Fe5Co2 (space group Fmmm), (001) plane strained biaxially by +2.4%; DFT (PBE); cell parameter a: 2.905 Å; cell length b: 4.126 Å; c-axis lattice parameter: 27.65 Å; volumetric mass density: 7.958 g/cc; average nearest-neighbour interatomic distance: 2.449 Å; shortest Fe–neighbor distance in the first coordination shell: 2.444 Å
EuMn2CSi (space group Cmcm); PBE+U; cell parameter a: 3.917 Å; cell length b: 10.66 Å; c-axis lattice parameter: 7.034 Å
VN (space group P63/mmc), -2% biaxial strain in the (0001) plane; DFT (r2SCAN); cell parameter a: 2.694 Å; c-axis lattice parameter: 5.318 Å; volumetric mass density: 6.454 g/cc; average nearest-neighbour interatomic distance: 2.046 Å; shortest V–neighbor distance in the first coordination shell: 2.046 Å; largest V–ligand distance in the first coordination shell: 2.046 Å; vs lab value: unstrained VN (rock-salt (B1), Fm-3m): density = 6.13 g/cm³ (theoretical density from lattice constant)
ordered GeSe0.5Te0.5 (space group R-3m); DFT (PBEsol); cell parameter a: 4.059 Å; c-axis lattice parameter: 19.81 Å; volumetric mass density: 6.202 g/cc; average nearest-neighbour interatomic distance: 2.836 Å
Co4Cu3Al7 (space group P3m1), +1.6% uniaxial strain along [11-20]; DFT (PBE); cell parameter a: 2.748 Å; c-axis lattice parameter: 28.16 Å; volumetric mass density: 5.490 g/cc; average nearest-neighbour interatomic distance: 2.470 Å; shortest Al–neighbor distance in the first coordination shell: 2.430 Å; largest Al–ligand distance in the first coordination shell: 2.855 Å
ordered MoS1.75Se0.25 (space group P3m1); PBE+D3(BJ); cell parameter a: 3.163 Å; c-axis lattice parameter: 24.30 Å; volumetric mass density: 5.418 g/cc; average nearest-neighbour interatomic distance: 2.410 Å; shortest S–neighbor distance in the first coordination shell: 2.393 Å; largest S–ligand distance in the first coordination shell: 2.402 Å
InS (space group Pnnm); DFT (r2SCAN) (remark: doubtful); cell parameter a: 4.715 Å; vs lab value: a = 4.443, b = 10.642, c = 3.94 Å (diffraction, on the paper's own axes)
ordered Hf0.25Zr0.75O2 (space group Amm2), uniaxially strained by +1.5% along [010]; DFT (PBE); cell parameter a: 3.584 Å; cell length b: 7.340 Å; c-axis lattice parameter: 10.53 Å; volumetric mass density: 6.952 g/cc; average nearest-neighbour interatomic distance: 2.075 Å; shortest Hf–neighbor distance in the first coordination shell: 2.063 Å
Ge2SbAlTe5 (space group P3m1), at p = 1 GPa; rev-vdW-DF2; cell parameter a: 4.158 Å; c-axis lattice parameter: 16.70 Å; volumetric mass density: 6.189 g/cc; average nearest-neighbour interatomic distance: 2.896 Å
FeCo3B4 (space group Pm), +0.5% uniaxial strain along [001]; DFT (PBE); cell parameter a: 3.936 Å; cell length b: 3.029 Å; c-axis lattice parameter: 5.239 Å; volumetric mass density: 7.336 g/cc; average nearest-neighbour interatomic distance: 1.960 Å; shortest B–neighbor distance in the first coordination shell: 1.825 Å
Ni6As2P (space group P-6), (0001) plane strained biaxially by +1.5%; DFT (PBEsol); cell parameter a: 6.035 Å; c-axis lattice parameter: 3.371 Å; volumetric mass density: 8.323 g/cc; average nearest-neighbour interatomic distance: 2.281 Å; shortest Ni–neighbor distance in the first coordination shell: 2.214 Å; largest Ni–ligand distance in the first coordination shell: 2.875 Å
Mn2Fe5Ni (space group Amm2); DFT (PBEsol); cell parameter a: 3.907 Å; cell length b: 5.626 Å; c-axis lattice parameter: 7.824 Å; volumetric mass density: 8.648 g/cc; average nearest-neighbour interatomic distance: 2.398 Å
ordered Ge0.5Si0.5O2 (space group P6_3), at p = 3 GPa; DFT (PBE); cell parameter a: 4.973 Å; c-axis lattice parameter: 8.909 Å; volumetric mass density: 2.866 g/cc; average nearest-neighbour interatomic distance: 1.638 Å; shortest O–neighbor distance in the first coordination shell: 1.605 Å; largest O–ligand distance in the first coordination shell: 1.747 Å
NaBiHf2O6 (space group I-42m); DFT (PBEsol); cell parameter a: 5.618 Å; c-axis lattice parameter: 8.230 Å; volumetric mass density: 8.758 g/cc; average nearest-neighbour interatomic distance: 2.152 Å
B2NP (space group Pmm2); PBE+D3(BJ); cell parameter a: 2.826 Å; cell length b: 6.702 Å; c-axis lattice parameter: 5.035 Å; volumetric mass density: 2.319 g/cc; average nearest-neighbour interatomic distance: 1.557 Å
HfZrTiN3 (space group P-6m2), (0001) plane strained biaxially by -1%; DFT (PBE); cell parameter a: 3.073 Å; c-axis lattice parameter: 16.14 Å; volumetric mass density: 9.047 g/cc; average nearest-neighbour interatomic distance: 2.212 Å; shortest Ti–neighbor distance in the first coordination shell: 2.178 Å; largest Ti–ligand distance in the first coordination shell: 2.185 Å